Simulation summary

1. Li8N2Te (space group No. 109), Bi substitutional on Te (Bi_{Te}), 1 of 4 replaced: r2SCAN (remark: doubtful) unit cell dimension c 10.23 angstrom
2. Mo2PbCa3O10 (space group No. 25): r2SCAN+rVV10 (remark: doubtful: two programs disagree under rev-vdW-DF2) unit cell dimension c 7.954 angstrom
3. PtS (space group No. 131), Mo substitutional on Pt (Mo_{Pt}), 25% Mo substitution: r2SCAN unit cell dimension c 6.087 angstrom
4. LiLuC2O6 (space group R-3), Pb substituting for Lu, 1 in 4: r2SCAN (remark: doubtful) unit cell dimension c 15.70 angstrom
5. NiSi (space group Pmmn), C substituting for Si, 1 in 16: r2SCAN unit cell dimension c 4.739 angstrom, average nearest-neighbor distance at the 6-coordinate dopant site 2.134 angstrom, relative change in mean atomic volume -0.863 %
6. BaBr2F8 (space group No. 82), Cl substitutional on F (Cl_{F}) (site 2 of 4), 1 of 32 replaced: PBEsol (remark: doubtful) unit cell dimension c 7.948 angstrom
7. Ta4SrO11 (space group No. 182), Se substitutional on O (Se_{O}) (site 2 of 3), 1 of 22 replaced: HSE06 unit cell dimension c 12.30 angstrom, average nearest-neighbor distance at the 2-coordinate dopant site 2.500 angstrom, relative change in mean atomic volume 3.466 %
8. CdI2-type NiO2, Sc substitutional on Ni (Sc_{Ni}), 1 of 9 replaced: r2SCAN+D3(BJ) (remark: doubtful) unit cell dimension c 4.364 angstrom
9. ordered GeSe0.5Te0.5 (space group No. 26): r2SCAN+rVV10 unit cell dimension c 11.44 angstrom, ρ_calc 5.584 g/cc, mean layer spacing 5.722 angstrom
10. BiSb3S6 (space group No. 11), As substitutional on Sb (As_{Sb}) (site 1 of 3), 16.7% As substitution: HSE06 (remark: doubtful) unit cell dimension c 12.00 angstrom
11. TaP (space group No. 109), Cl substitutional on P (Cl_{P}), 1 of 18 replaced: r2SCAN (remark: doubtful: the k-mesh, or the interpolation on it, may be too coarse) unit cell dimension c 11.38 angstrom
12. chalcopyrite ZnSiAs2 (space group No. 122), Te substitutional on As (Te_{As}), 12.5% Te substitution: r2SCAN unit cell dimension c 11.26 angstrom, average nearest-neighbor distance at the 4-coordinate dopant site 2.638 angstrom, relative change in mean atomic volume 3.996 %
13. CsH5P2O8 (space group No. 2): HSE06 (remark: doubtful: two programs disagree under PBEsol) unit cell dimension c 8.395 angstrom
14. NiHfGe2 (space group No. 11): PBEsol unit cell dimension c 8.602 angstrom, ρ_calc 10.24 g/cc, mean NN distance 2.413 angstrom, average nearest-neighbor distance around Ge (CN = 3) 2.356 angstrom
15. Al3Ga3P2As4 (space group No. 6), Si substitutional on As (Si_{As}) (site 4 of 4), 1 of 8 replaced: r2SCAN unit cell dimension c 11.91 angstrom, relative change in mean atomic volume -0.015 %
16. tetragonal scheelite VBiO4, Ag substitutional on vanadium (Ag_{V}), 1 of 4 replaced: r2SCAN unit cell dimension c 11.57 angstrom, average nearest-neighbor distance at the 4-coordinate dopant site 2.089 angstrom, relative change in mean atomic volume 1.254 %
17. ordered GaTe0.5Se0.5 (space group No. 186), Sb substitutional on Te (Sb_{Te}), +0.8% biaxial strain in the (0001) plane, 1/8 doping: rev-vdW-DF2 (remark: doubtful) unit cell dimension c 16.26 angstrom
18. WBaO4 (space group No. 15), Si substitutional on O (Si_{O}), 1 of 16 replaced: HSE06 (remark: doubtful: the cells may differ in a second way, such as a distortion that only some of them made, so their differences needn't come from the stated change) unit cell dimension c 13.24 angstrom, avg. dopant–NN distance 2.389 angstrom, relative change in mean atomic volume 6.782 %
19. ZnHgAs4 (space group F222): r2SCAN (remark: doubtful) unit cell dimension c 11.46 angstrom
20. LiCO2 (space group P21/c): PBEsol unit cell dimension c 9.843 angstrom, conventional unit cell angle β 113.6 °
21. RhY6Te2 (space group No. 157), Cl substitutional on Te (Cl_{Te}), 1 of 6 replaced: r2SCAN unit cell dimension c 3.981 angstrom
22. Cu2NiCo (space group No. 156), Ga substitutional on Ni (Ga_{Ni}) (next to 3 Co, 3 Cu and 6 Ni), 25% Ga substitution: r2SCAN (remark: doubtful) unit cell dimension c 16.41 angstrom
23. tetragonal spinel GeCu2O4, Ga substitutional on Ge (Ga_{Ge}), 1 of 4 replaced: r2SCAN (remark: doubtful: two programs disagree under PBEsol) unit cell dimension c 9.831 angstrom
24. Ta4N3 (space group No. 69): PBEsol unit cell dimension c 8.540 angstrom, ρ_calc 15.68 g/cc, mean NN distance 2.154 angstrom, average nearest-neighbor distance around Ta (CN = 4) 2.169 angstrom
25. Ru2CaBa3O9 (space group No. 194): r2SCAN (remark: not the ground state; doubtful: a missing or small moment may come from starting with too little spin, or none) unit cell dimension c 14.31 angstrom; vs measured: a = 5.891, c = 14.571 Å (diffraction)
26. NiFe2W (space group No. 123), Al substitutional on Fe (Al_{Fe}), 1 of 16 replaced: r2SCAN unit cell dimension c 3.687 angstrom, average nearest-neighbor distance at the 12-coordinate dopant site 2.605 angstrom, relative change in mean atomic volume 1.072 %
27. SnGe6Si (space group P3m1), Bi substituting for Ge (site 8 of 12), 1 in 36: r2SCAN (remark: doubtful: two programs disagree under PBEsol) unit cell dimension c 26.87 angstrom
28. K3Au3As2 (space group R-3m), Mg substituting for Au, 1 in 12: r2SCAN unit cell dimension c 20.56 angstrom, average nearest-neighbor distance at the 2-coordinate dopant site 2.568 angstrom, relative change in mean atomic volume 0.003 %
29. scheelite-type MoBaO4, Ge substitutional on O (Ge_{O}), 1 of 16 replaced: HSE06 unit cell dimension c 13.75 angstrom, avg. dopant–NN distance 2.016 angstrom, relative change in mean atomic volume 7.005 %